formula & space group & case & functional & remark & result & experimental value \\
\hline
Ba$_{2}$ZrSnO$_{6}$ & P4/mmm & - & MACE-MPA-0+D3(BJ) (machine-learned potential) & - & heat of formation -2.97 eV/atom & - \\
ordered Y$_{2}$Mg$_{0.5}$Zn$_{0.5}$Se$_{4}$ & F-43m & - & PBE0 & doubtful: it includes the strain energy of another functional's geometry & mixing energy relative to Y$_{2}$ZnSe$_{4}$ and Y$_{2}$MgSe$_{4}$ in the Fd-3m structure 1.037 meV atom⁻¹ & - \\
tetragonal WSi2 & I4/mmm & (110) surface, 11.3 Å film & PBEsol & - & D(E) averaged from about 0.2 eV below to about 0.2 eV above E$_{F}$ 0.475 states/eV per atom & - \\
ordered ZnS$_{0.5}$Te$_{0.5}$ & P3m1 & - & WC & - & elastic constant C$_{44}$ 17.84 GPa & - \\
MoS$_{2}$ & - & two-dimensional structure & HSE06@PBE & - & ionization potential 6.04 eV & - \\
ordered Sn$_{0.5}$Ge$_{0.5}$S & P2$_{1}$/m & two-dimensional structure, 1 monolayer & LDA & - & ionization potential 5.08 eV & - \\
ordered AlP$_{0.5}$As$_{0.5}$ & R3m & (11-20)-oriented surface, film thickness 7.9 Å & LAK & - & calculated energy band gap 1.90 eV & - \\
MnZn & Pm-3m & neutral Mn-on-Zn antisite, 32-atom cell, Mn-rich & PET-OMat-S (machine-learned potential) & - & energy of formation 0.53 eV & - \\
Fe & Fm-3m & - & PBEsol & doubtful & volume 9.9 Å³/atom & volume 11.58 Å³/atom (diffraction) \\
ordered Sn$_{0.25}$Si$_{0.75}$ & P-4m2 & substitutional Al impurity at the Sn site, substituted fraction x = 1/8 & PBEsol & - & energy of substitution 0.20 eV & - \\
Na$_{2}$RuO$_{3}$ & C2/m & - & MS2 & doubtful: so small a gap may close between the k-points & calculated energy band gap 0.06 eV & - \\
SiC & P3m1 & - & PET-MAD-S 1.6 (machine-learned potential) & - & volume 10.6 Å³/atom & SiC (R3m): volume 10.33 Å³/atom (diffraction) \\
AlGa3NAs3 & Cm & - & SevenNet-0 (machine-learned potential) & - & volume 20.2 Å³/atom & - \\
B2SbAs & P-4m2 & - & LDA & doubtful & mean high-frequency relative permittivity 10.93; mean long-wavelength refractive index 3.307 & - \\
LaNiZn & P-62m & (10-10)-oriented surface, film thickness 12.3 Å & PBE & doubtful: it includes the strain energy of another functional's geometry & surface energy per unit area 1.39 J m-2 & - \\
ordered Ba$_{2.5}$Ca$_{0.5}$NSb & I4/mmm & - & MACE-MPA-0+D3(BJ) (machine-learned potential) & doubtful: the cell and its end members may not have kept one structure & mixing energy relative to Ca$_{3}$NSb and Ba$_{3}$NSb in the Pm-3m structure 36.59 meV atom⁻¹ & - \\
BaSrF4 & Pmn21 & - & PET-MAD-S 1.6 (machine-learned potential) & - & minimum optical phonon frequency ω$_{min}$ at the Γ point (imaginary modes negative) 50.01 1/cm & - \\
Na$_{4}$CrSO$_{8}$ & Amm2 & - & r2SCAN & - & m$_{h}$* (harmonic average over directions) 3.821 m₀ & - \\
MgPb$_{2}$S$_{2}$Se & C2/m & neutral Mg monovacancy, 30-atom simulation cell & PBE & - & average outward movement of the atoms coordinating the defect site 0.297 Å; maximum host-atom displacement 0.320 Å & - \\
vacancy-ordered double perovskite Rb$_{2}$TiCl$_{6}$ & Fm-3m & - & HSE06 & - & calculated direct gap E$_{g}$,dir 3.501 eV & - \\
PtNiS2 & R3m & - & rev-vdW-DF2 & - & cell parameter a 3.501 Å; unit cell dimension c 18.41 Å & - \\
YScIn$_{2}$N$_{4}$ & Pmm2 & - & PET-MAD-S 1.6 (machine-learned potential) & - & arithmetic mean of the Voigt and Reuss shear moduli 102.1 GPa; E$_{VRH}$ 258.1 GPa; Poisson's ratio (Voigt–Reuss–Hill average) 0.264; longitudinal sound velocity v$_{l}$ (polycrystalline) 6.829 km/s; speed of sound (shear waves, polycrystal) 3.868 km/s; elastic-constant Debye temperature T$_{D}$ 548.0 K & - \\
KBiS2 & R-3m & (11-20) surface, 12.3 Å film & RPBE & - & electron affinity 2.45 eV & - \\
fluorite-type LuH2 & Fm-3m & (111) surface, 5.8 Å film & PBE & - & slab thickness d between the centres of the outermost atoms 4.582 Å; smallest interatomic separation 2.114 Å & - \\
BaCa$_{2}$S$_{3}$ & P-3m1 & (11-20)-oriented surface, film thickness 8.3 Å & PBE+D3(BJ) & - & electron affinity 2.03 eV & - \\
AlB$_{3}$N$_{4}$ & P6$_{3}$mc & - & LDA & doubtful: it includes the strain energy of another functional's geometry & mixing energy relative to AlN and BN in the P63mc structure 216.1 meV atom⁻¹ & - \\
BiScSTe2 & R3m & sheet, 1 layer & PBE+D3(BJ) & doubtful & electron affinity 4.86 eV & - \\
B1 ZnO & - & (001)-oriented surface, film thickness 14.9 Å & HSE06@PBE & - & ionization potential 6.53 eV & ZnO (P63mc): ionisation energy 8 eV (approximate) \\
ordered Sn$_{0.5}$Ge$_{0.5}$C & - & two-dimensional structure & PBE & - & calculated energy band gap 1.69 eV & - \\
w-BN & P63mc & neutral N vacancy, 48-atom cell, B-rich & r2SCAN & - & energy of formation 5.54 eV & - \\
BiTeI & P3m1 & two-dimensional structure, 1 monolayer & PBE+D3(BJ) & - & m$_{h}$* (harmonic average over directions) 0.788 m₀ & - \\
Li3In2 & R-3m & - & r2SCAN & - & D(E) averaged from about 0.4 eV below to about 0.4 eV above E$_{F}$ 0.201 states/eV per atom & - \\